We ran r²SCAN on LaLuV2O8 in I-4m2 and found that its average volume per atom is 14.0 Å³/atom.
When TiO2 (titanium dioxide) in Pna21 (+2% uniaxial strain parallel to [010]) is calculated with r²SCAN, the static εr is 6.9. Experiment gives unstrained TiO2 (rutile, P42/mnm) a static permittivity of 100 (ceramic).
When BaZn in Cmcm is calculated with WC, the theoretical band gap is 0.00 eV.
We ran GGA-PBEsol on SbNO in P32 (remark: doubtful) and found that its static εr is 10.5.
When Zr4C3O in Pm-3m is calculated with TM, the D(E) averaged from about 0.4 eV below to about 0.4 eV above EF is 0.266 states/eV per atom.
When Mn2As3P5 in P1 is calculated with mBJ, the theoretical lowest direct band-gap energy E_dir is 0.768 eV.
We ran vdW-DF3-opt1 on delafossite ScCuO2 in R-3m and found that its lowest zone-center optical phonon frequency (negative if imaginary) is 133.7 cm^-1.
When CrW3Sb8 in P422 is calculated with LDA (remark: not the ground state; doubtful: it includes the strain energy of another functional's geometry), the formation energy from the elements is 0.26 eV atom⁻¹.
We ran HISS+SOC on Zr2AuGa in Pmmm and found that its theoretical band gap is 0.00 eV.
We ran GGA-PBEsol on Ta2Mn in I4/mmm (remark: without LO-TO splitting) and found that its highest optical phonon frequency at Γ is 260 cm^-1.
We ran GGA-PBEsol on ZnInF6 in R-3 and found that its D(E) averaged from about 0.2 eV below to about 0.2 eV above EF is 0.952 states/eV per atom, its GH is 19.71 GPa, its polycrystalline Young's modulus (Hill) is 42.70 GPa, its single-crystal elastic constant C11 is 36.82 GPa, its single-crystal elastic constant C12 is -9.16 GPa and its single-crystal elastic constant C13 is 17.47 GPa.
When ordered TiPTe0.5Se0.5 in Imm2 is calculated with HSE, the D(E) averaged from about 0.2 eV below to about 0.2 eV above EF is 0.044 states/eV per atom.
We ran HSEsol on LaMo2C2 in I4/mmm and found that its theoretical band gap is 0.00 eV.
When half-Heusler CuMgBi (P = 3 GPa) is calculated with WC, the theoretical band gap is 0.00 eV.
We ran r²SCAN on SrIn2O4 in Pnma and found that its average volume per atom is 13.3 Å³/atom. When it is measured, the volume is 13.10 Å³/atom (diffraction).
When Pd7Ni in Fm-3m is calculated with EAM (force field), the GH is 52.30 GPa, the polycrystalline Young's modulus (Hill) is 143.8 GPa, the single-crystal elastic constant C11 is 231.5 GPa, the single-crystal elastic constant C12 is 171.8 GPa, the single-crystal elastic constant C44 is 76.16 GPa and the polycrystalline Poisson's ratio ν (Hill average) is 0.375.
When ordered LiBa0.5Ca0.5P in P-3m1 is calculated with MS1, the directionally averaged hole effective mass (harmonic mean) is 0.297 m_e.
We ran r²SCAN on wurtz-stannite AgCd2GaSe4 and found that its average volume per atom is 26.9 Å³/atom.
When InAl2PAs2 in I-4m2 is calculated with GFN1-xTB (tight binding) (remark: without LO-TO splitting), the highest optical phonon frequency at Γ is 396 cm^-1.
We ran HLE17 on ordered Cd0.4Mg0.6S0.4Te0.6 in R3m and found that its directionally averaged hole effective mass (harmonic mean) is 0.485 m_e.
When HfNi4Au in F-43m is calculated with HSE, the average volume per atom is 12.8 Å³/atom.
When HfAuIn in F-43m is calculated with PET-MAD-S 1.6 (machine-learned potential), the formation energy from the elements is -0.45 eV atom⁻¹.
We ran GGA-PBEsol on Ca3AuIn2 in P4/mmm and found that its D(E) averaged from about 0.4 eV below to about 0.4 eV above EF is 0.512 states/eV per atom and its maximum phonon frequency at Γ (simulation cell) is 197.9 cm^-1.
We ran HSE06+D3(BJ) on ordered InSe0.25S0.75 in Cm (ε_biax = +0.5% in the (100) plane) and found that its average volume per atom is 26.4 Å³/atom.